Simulation summary

r²SCAN predicts that Ta3WMoAs4 [Cm, monoclinic] has an average volume per atom of 17.8 Å³/atom.
rev-vdW-DF2 predicts that GaS (gallium(II) sulfide) [R-3m, rhombohedral] has an average volume per atom of 22.0 Å³/atom. Experiment gives GaS (P63/mmc) a volume of 21.57 Å³/atom (diffraction).
r²SCAN gives LiCuZrTe3 [Pnma, orthorhombic] an average volume per atom of 26.9 Å³/atom.
r²SCAN predicts that ZrMoAl6 [P4/mmm, tetragonal] has an average volume per atom of 16.0 Å³/atom.
r²SCAN gives NdMn4Si2 [P42/mnm, tetragonal] an average volume per atom of 16.8 Å³/atom.
r2SCAN+rVV10 predicts that Hg2CdS3 [Cc, monoclinic] has an average volume per atom of 25.4 Å³/atom.
r2SCAN+D4 gives TaPtTe5 [Pmma] an average volume per atom of 29.9 Å³/atom.
r²SCAN predicts that Hf6CN2 [P42/mnm] has an average volume per atom of 15.7 Å³/atom.
r²SCAN gives CoGeAs [Pmn21, orthorhombic] an average volume per atom of 15.0 Å³/atom.
r²SCAN gives ZrOsP [P-62m, hexagonal] an average volume per atom of 15.3 Å³/atom.
r²SCAN predicts that Nb2Se2S [P21/m, monoclinic] has an average volume per atom of 19.9 Å³/atom.
r²SCAN gives Ca2CdP2 [Cmc21, orthorhombic] an average volume per atom of 23.8 Å³/atom. Experimentally, Ca2CdP2 (Cmc21) has a volume of 23.95 Å³/atom (296 K, diffraction).